DFT results

As measured, MgSiAs2 (I-42d) has a band gap of 1.83 eV.
Task: estimate the PBE+D3 result for chalcopyrite magnesium silicon arsenide.
Answer: calculated energy gap 1.50 eV

In experiments on Ca3GeO (Imma), the band gap is 0.8 eV (powder, diffuse reflectance).
Q: What does r²SCAN give for cubic antiperovskite Ca3GeO [Pm-3m]?
A: The calculated energy gap is 0.24 eV.

In the lab, unstrained CdS (sphalerite, F-43m) shows a band gap of 2.42 eV (298 K).
Task: estimate the GW (G0W0 from PBE) result for zinc blende cadmium sulphide (-1.5% biaxial strain in the (111) plane).
Answer: calculated energy gap 1.78 eV

Q: What does PBE+D3(BJ) give for monoclinic Br2I2InLi [P2/m] (+1% biaxial strain in the (100) plane)?
A: The calculated energy gap is 1.46 eV.

Experimentally, HfO2 (phase not stated) at ambient pressure has a band gap of 5.8 eV (approximate value).
Task: estimate the HSE06@PBE result for tetragonal hafnia (HfO2) [P4_2/nmc] (at 20 GPa).
Answer: calculated energy gap 6.33 eV

Task: estimate the PBE0@PBE result for trigonal Bi2GeSb2Te7 [P3m1] (-2.4% biaxial strain in the (0001) plane).
Answer: calculated energy gap 0.97 eV

Task: estimate the DFT-LDA result for monoclinic rubidium tantalate.
Answer: calculated energy gap 3.53 eV

Experimentally, unstrained CuInS2 (chalcopyrite) has a band gap of 1.5 eV (direct, rounded value).
Q: What does GGA-PBEsol give for CuAu-ordered copper indium sulfide [P-4m2] (+2% uniaxial strain along [100])?
A: The calculated energy gap is 0.00 eV.

Q: What does BLYP+D3 give for monoclinic Na-Mg-La-Bi compound NaMg4LaBi4 [P2/m]?
A: The calculated energy gap is 0.56 eV.

Task: estimate the GW (G0W0 from PBEsol) result for rhombohedral GeSSeSn [R3m] (remark: doubtful: the gap is so narrow that the bands may be crossed or inverted).
Answer: calculated energy gap 0.11 eV

Q: What does HSE06@PBE give for monoclinic sodium lithium aluminum oxide (NaLiAl2O4) [C2/m] (+2.4% shear strain between [001] and [010])?
A: The calculated energy gap is 7.41 eV.

Q: What does rSCAN give for InAl2Sb3 [Cm] (Cm order with 50% unlike pairs)?
A: The calculated energy gap is 1.00 eV.

Q: What does HSE give for trigonal Al3BN6Y2 [P3m1] (on the lattice of Sc2Al3BN6)?
A: The calculated energy gap is 2.67 eV.

Task: estimate the HSE03 result for trigonal cadmium mercury sulfide (CdHgS2) [P3m1] (-2% uniaxial strain along [11-20]).
Answer: calculated energy gap 0.88 eV

Q: What does BLYP give for Pd2Ni2GeSi3 [Pm] (-0.5% biaxial strain in the (001) plane)?
A: The calculated energy gap is 0.00 eV.

In the lab, SSeSn (alloy, P-3m1) shows a band gap of 1.59 eV (nanostructure, diffuse reflectance).
Task: estimate the HSE result for hexagonal SSeSn [P6_3mc] (on the lattice of WSSe).
Answer: calculated energy gap 0.00 eV

Q: What does HSE06@PBE give for cristobalite-type boron arsenate [I-4] (+3% biaxial strain in the (110) plane, other dimensions held)?
A: The calculated energy gap is 6.38 eV.

Q: What does HSE06@PBE give for orthorhombic hafnium germanate (HfGeO4) [Cmmm]?
A: The calculated energy gap is 3.56 eV.

Task: estimate the WC result for orthorhombic lead titanium tin oxide (Pb2TiSnO6) [Pmm2].
Answer: calculated energy gap 2.08 eV

Task: estimate the GGA-PBE result for gamma-germanium nitride [Fd-3m].
Answer: calculated energy gap 1.88 eV

Task: estimate the HSEsol result for monoclinic potassium sodium chromium selenide (KNaCr2Se4) [C2/m] (spins alternating (001) planes).
Answer: calculated energy gap 1.65 eV

Measurements on LiCoPO4 (Pnma) find an optical gap of 4.6 eV (powder, main absorption edge in diffuse reflectance).
Q: What does HSE give for rhombohedral lithium cobalt phosphate (LiCoPO4) [R-3]?
A: The calculated energy gap is 4.57 eV.

As measured, LiCl (Fm-3m) has a band gap of 9.5 eV (NaCl structure, approximate value).
Task: estimate the GW (G0W0 from PBE) result for rock-salt LiCl [Fm-3m].
Answer: calculated energy gap 9.07 eV

When In3AlP4 (alloy, P63mc) is measured, the band gap is 2.05 eV (nanostructure, 300 K, cathodoluminescence).
Q: What does PW91 give for trigonal indium aluminum phosphide (In3AlP4) [P3m1]?
A: The calculated energy gap is 1.07 eV.